## orthorhombic Li7Sn2 [Cmmm], ε_[010] = +1.5%, uniaxial
DFT (r2SCAN) results
volume per atom: 17.7 Å³ per atom
experiment: unstrained Li7Sn2 (Cmmm): volume 17.84 Å³/atom (diffraction)

## ZrSi [Cmmm]
PET-OMat-S (machine-learned potential) results
formation energy from the elements: -0.56 eV/atom
experiment: ZrSi (phase not stated): formation enthalpy -35.5 kcal/mol (298 K)